Calculated properties

Within B1WC, a neutral Br vacancy in Rb2PdI2Br4 [I4/mmm] (36-atom cell) is found to have a theoretical width of the largest electronic gap close to E_F of 1.204 eV, a theoretical HOMO-LUMO gap of 1.204 eV, a net spin magnetisation per cell of 1 μB and a maximum spin magnetic moment on a single atom of 0.442 μB.
Within r²SCAN+SOC, Zr3HfCN3(1 1 0) surface [P4mm, #99] (4.6 Å film) is found to have a density of states within about 0.2 eV of the Fermi energy of 0.413 states/eV per atom.
Pt4BaSi4(1 0 0) surface [I4/m, #87] (4.2 Å film) was studied in HSE06 (remark: doubtful), where its density of states within about 0.2 eV of the Fermi energy equals 0.318 states/eV per atom.
Within BEEF-vdW, a H atom occupying a N lattice site (HN) in NbCrCN [P4/mmm, #123] (1 in 8) (remark: doubtful: it includes the strain energy of another functional's geometry) is found to have a substitution energy of 1.1 eV.
Within r2SCAN, anti-ThCr2Si2-type BiLa2O2 is found to have a lattice parameter a of 4.078 Å and a lattice parameter c of 14.23 Å. In experiments on BiLa2O2 (I4/mmm), a = 4.084 Å (powder).
Within r²SCAN+D4, CuFrO2(1 0 0) surface [Cmcm, #63] (13.7 Å film) is found to have a surface energy per unit area of 0.3 J m⁻².
The (001) surface of Sr2La2O5 [Cmce] (10.2 Å film) was studied in vdW-DF-C09, where its electron affinity χ equals 0.8 eV.
Within LDA, a sheet of InSiS3 [P-31m] (1 layer) is found to have an ionization energy of 6.4 eV.
Within r²SCAN+rVV10, a neutral Ni-site vacancy (VNi) in NiFrBr3 [P63/mmc, #194] (30-atom cell) is found to have a net spin magnetisation per cell of 8 μB and a maximum spin magnetic moment on a single atom of 1.523 μB.
Within HSE06, a neutral W-on-Hf antisite (WHf) (site 2 of 3) in W3Ti2Hf3C4 [P3m1, #156] (48-atom cell, from the pure elements) (remark: doubtful: it includes the strain energy of another functional's geometry) is found to have a defect formation energy of 0.1 eV.
Within r2SCAN, the (11-20) surface of BaIr [P63/mmc] (7.9 Å film) is found to have a ⟨d_NN⟩ of 2.777 Å, a slab thickness between the outermost nuclei of 5.410 Å and a shortest interatomic distance of 2.422 Å.
A neutral Ge-site vacancy (VGe) (site 3 of 3) in Ge5Se6 [C2/m, #12] (33-atom cell, Ge-rich) was studied in PBEsol, where its defect formation energy equals 0.7 eV.
An Au atom occupying a Cu lattice site (AuCu) in chalcostibite CuSbS2 [Pnma, #62] (1 in 8) was studied in DD-RSH-CAM, where its theoretical width of the largest electronic gap close to E_F equals 1.674 eV and its theoretical HOMO-LUMO gap equals 1.674 eV. In the lab, undoped CuSbS2 (Pnma) shows a band gap of 1.4 eV (powder, diffuse reflectance).
NiZr2AsP(11-20) surface [P63/mmc, #194] (5.7 Å film) was studied in HSE12 (remark: doubtful: it includes the strain energy of another functional's geometry), where its surface energy per unit area equals 1.9 J m⁻².
Sn4NiPd2 [R-3m, #166] was studied in TM, where its density of states within about 0.2 eV of the Fermi energy equals 0.371 states/eV per atom.
ordered InGaTe1.5S1.5 [Cm, #8] was studied in rev-vdW-DF2 (remark: doubtful: the gap is so narrow that the bands may be crossed or inverted), where its theoretical band gap equals 0.1 eV.
Within r2SCAN, BiAg4Ca [F-43m, #216] is found to have a lattice parameter a of 8.017 Å, a mass density of 8.773 g/cm³, a ⟨d_NN⟩ of 2.987 Å and a mean Bi–neighbor distance (16 nearest neighbors) of 3.362 Å.
Within optB88-vdW, PdIrHf2 [Cmcm, #63] is found to have a density of states within about 0.2 eV of the Fermi energy of 0.683 states/eV per atom.
Pt7Co [Fm-3m, #225] was studied in MEAM (force field), where its VRH shear modulus G equals 69.89 GPa, its polycrystalline Young's modulus (Hill) equals 192.9 GPa, its second-order elastic constant C11 equals 333.6 GPa, its second-order elastic constant C12 equals 236.5 GPa, its second-order elastic constant C44 equals 89.23 GPa and its max. Γ phonon freq. (computed cell) equals 198.3 cm⁻¹.
Within r2SCAN, CoRhSrSi2 [I-4m2, #119] is found to have a density of states within about 0.4 eV of the Fermi energy of 0.387 states/eV per atom.
AgMgBa(1 0 0) surface [P4/nmm, #129] (4.7 Å film) was studied in r²SCAN+SOC (remark: doubtful: this method may have relaxed the cell to another structure than the given one), where its surface energy per unit area equals 0.5 J m⁻².
A Te atom occupying a S lattice site (TeS) (site 1 of 3) in ordered PbS0.5Se0.5 [Pm, #6] (1 in 12) was studied in SevenNet-l3i5 (machine-learned potential), where its substitution energy equals 0.3 eV.
Ti4GeC2Bi(11-20) surface [P-6m2, #187] (7.9 Å film) was studied in r2SCAN (remark: doubtful), where its density of states within about 0.2 eV of the Fermi energy equals 0.546 states/eV per atom.
Within r2SCAN, Al6Ni3CuPt6 [I4mm, #107] is found to have a mass density of 11.81 g/cm³, a ⟨d_NN⟩ of 2.512 Å, a lattice parameter a of 5.519 Å, a lattice parameter c of 14.52 Å, a mean Cu–neighbor distance (12 nearest neighbors) of 2.719 Å and a mean Ni–neighbor distance (12 nearest neighbors) of 2.701 Å.
Within N12, Zn2Cu7Ca3 [R-3m, #166] is found to have an E_f of -0.1 eV/atom.
Within HSE06, Pt3Sr [R-3m, #166] is found to have a density of states within about 0.4 eV of the Fermi energy of 0.446 states/eV per atom.
Within HSE06, Bi substituting for Ag in Pd2AgTe4 [Fd-3m] (1 in 8) (remark: doubtful: it includes the strain energy of another functional's geometry) is found to have a substitution energy of 0.5 eV.
Within optB88-vdW, a neutral interstitial N atom (N_i) in Mo7V2 [P-3m1, #164] (36-atom cell) is found to have a density of states within about 0.4 eV of the Fermi energy of 0.633 states/eV per atom.
MnAsSe4 [C2/m, #12] was studied in HSE06, where its density of states within about 0.2 eV of the Fermi energy equals 0.255 states/eV per atom, its spin polarization near the Fermi level equals -5.76 % and its maximum spin magnetic moment on a single atom equals 3.674 μB.
The (110) surface of V2IrTe6 [C2/m] (7.7 Å film) was studied in r2SCAN, where its ⟨d_NN⟩ equals 2.579 Å, its slab thickness between the outermost nuclei equals 7.200 Å and its shortest interatomic distance equals 2.543 Å.
PtMo2Ti3(0 1 0) surface [Cmmm, #65] (6.6 Å film) was studied in HSE06, where its density of states within about 0.2 eV of the Fermi energy equals 0.789 states/eV per atom.
Ba8N4BrClI2 [P2/m] was studied in TASK, where its theoretical band gap equals 2.1 eV.